Calculated properties

Experiment gives unstrained Al2O3 (Pna21) a volume of 9.03 Å³/atom (diffraction). Al2O3 (Pna21) (-1% biaxial strain in the (001) plane) was studied in PET-OMat-S+D3(BJ) (machine-learned potential), where its atomic volume equals 9.0 Å³/atom.
Cu2InGaO4 (P2/m) was studied in DFT (PBEsol), where its bulk modulus B equals 148 GPa.
La3BiAl2O9 (P4/mmm) was studied in MACE-MPA-0 (machine-learned potential), where its atomic volume equals 13.1 Å³/atom.
Within rev-vdW-DF2, CoPt2NiSi4 (Pm) (at 6 GPa) is found to have a D(E) averaged from about 0.2 eV below to about 0.2 eV above EF of 0.286 states/eV per atom.
Within HSE06@PBE, YInF6 (P4/mmm) (+1.5% biaxial strain in the (110) plane) is found to have a calculated energy band gap of 6.64 eV.
Measurements on GaP (F-43m) find a volume of 20.24 Å³/atom (diffraction). GaP was studied in revTPSS, where its atomic volume equals 20.2 Å³/atom.
Within PET-OMat-S+D3(BJ) (machine-learned potential), WMoS4 (R3m) (+2.25% biaxial strain in the (0001) plane) is found to have a strain energy per atom of 14.02 meV/atom and an average in-plane stress (tensile positive) of 5.618 GPa.
Ga3Al5As8 (P3m1) (+1.2% biaxial strain in the (11-20) plane) was studied in DFT-LDA, where its harmonic average of the effective mass of holes over crystal directions equals 0.176 m0, its strain energy per atom equals 3.127 meV/atom and its average in-plane stress (tensile positive) equals 1.851 GPa.
In experiments on KBr (Fm-3m), the volume is 35.69 Å³/atom (diffraction). Within DFT-LDA, rocksalt KBr is found to have an atomic volume of 32.1 Å³/atom.
Sc2InN3 (P-3m1) was studied in DFT-LDA, where its static dielectric constant κ equals 43.6.
Li4MoFe3P4 (Amm2) was studied in DFT (PBE), where its D(E) averaged from about 0.4 eV below to about 0.4 eV above EF equals 0.494 states/eV per atom, its spin polarization P close to the Fermi level equals -29.75 % and its maximum site-projected spin moment equals 1.380 μ_B.
zincblende HgSe (F-43m) (-1.2% biaxial strain in the (001) plane) was studied in DFT (PBEsol), where its strain energy per atom equals 0.976 meV/atom and its average in-plane stress (tensile positive) equals -0.457 GPa.
Ta2AlGe (Immm) (on the lattice of Ta2SiGe) was studied in DFT (PBE), where its D(E) averaged from about 0.2 eV below to about 0.2 eV above EF equals 0.449 states/eV per atom and its average band velocity magnitude at EF equals 5.783 10⁵ m/s.
Within DFT (PBE), YTiZr2 (P3m1) (-1.5% biaxial strain in the (0001) plane) is found to have a lattice parameter along the a axis of 3.208 Å, a cell parameter along the c axis of 31.34 Å, a mass per unit volume of 5.691 g cm⁻³, an average nearest-neighbor distance of 3.067 Å, a shortest Zr nearest-neighbour distance of 2.983 Å and a longest Zr–X distance (X = first-shell neighbor) of 3.452 Å.
A 2D form of ZnSn2O3 was studied in DFT (PBE), where its harmonic average of the effective mass of holes over crystal directions equals 4.925 m0.
Within PET-OMat-S (machine-learned potential), SnSi6Ge7 (R3) is found to have a ΔEf of 0.04 eV per atom.
Pb3STe2 (P-3m1) was studied in SevenNet-l3i5 (machine-learned potential), where its GH equals 20.86 GPa, its Hill Young's modulus EH equals 53.58 GPa, its elastic stiffness coefficient c11 equals 66.61 GPa, its elastic stiffness coefficient c12 equals 24.74 GPa, its elastic stiffness coefficient c13 equals 32.50 GPa and its elastic stiffness coefficient c33 equals 59.28 GPa.
Cu2GaAlO4 (P-3m1) was studied in WC (remark: doubtful), where its harmonic average of the effective mass of holes over crystal directions equals 4.112 m0.
Within GLLB-SC, ZnCd2Se2Te (P3m1) is found to have a calculated energy band gap of 1.14 eV.
CuAu-type NaBi was studied in DFT (PBE), where its lowest optical-branch frequency at the BZ center (negative for an imaginary mode) equals 109.2 cm-1.
Be2NiAgAl2 (Pm) (at 12 GPa) was studied in DFT (PBEsol), where its calculated energy band gap equals 0.00 eV.
Na3VAs2Cl2 (Fmm2) was studied in DFT (PBE), where its calculated minimum direct band gap equals 0.532 eV.
Hf2TiO6 (P-3m1) (at 10 GPa) was studied in r2SCAN meta-GGA, where its atomic volume equals 9.9 Å³/atom.
Within PBEsol+D3(BJ), Mg2Zn2S3Se (P3m1) (-1.6% biaxial strain in the (0001) plane) is found to have a calculated energy band gap of 1.75 eV.
Na6O2BrI (P4/mmm) was studied in HSE06@PBE, where its calculated minimum direct band gap equals 3.385 eV.
Experiment gives AgInSe2 (I-42d) a formation enthalpy of -241.8 kJ/mol. Within r2SCAN meta-GGA, AgInSe2 (I4/mcm) is found to have a ΔEf of -0.34 eV per atom.
Within DFT (PBEsol), ScCu2AlO4 (P-3m1) is found to have an elastic stiffness coefficient c33 of 476.8 GPa, an elastic stiffness coefficient c44 of 25.92 GPa, a Voigt-Reuss-Hill Poisson ratio ν_VRH of 0.342, a longitudinal sound velocity vl (polycrystalline) of 6.969 km s⁻¹, a polycrystalline transverse sound velocity of 3.415 km s⁻¹ and a θD from the mean sound velocity of 509.2 K.
Co3InSnS2 (R-3m) (+1.5% biaxial strain in the (11-20) plane) was studied in rev-vdW-DF2, where its strain energy per atom equals 4.354 meV/atom and its average in-plane stress (tensile positive) equals 2.892 GPa.
LiBS2 (R3m) was studied in MACE-MPA-0 (machine-learned potential), where its ΔEf equals -0.50 eV per atom.
Within DFT (PBE), HfRu2IrO8 (C2/m) (+2.4% uniaxial strain along [100]) is found to have a D(E) averaged from about 0.4 eV below to about 0.4 eV above EF of 0.657 states/eV per atom, a strain energy per atom of 2.203 meV/atom and an axial stress under uniaxial loading (tensile positive) of 2.737 GPa.
When InF3 (R-3c) is measured, the volume is 15.19 Å³/atom (diffraction). InF3 (Pm-3m) was studied in DFT (PBEsol), where its atomic volume equals 17.8 Å³/atom.
Within DFT (PBEsol), Ti2WN3 (Immm) is found to have a calculated energy band gap of 0.00 eV.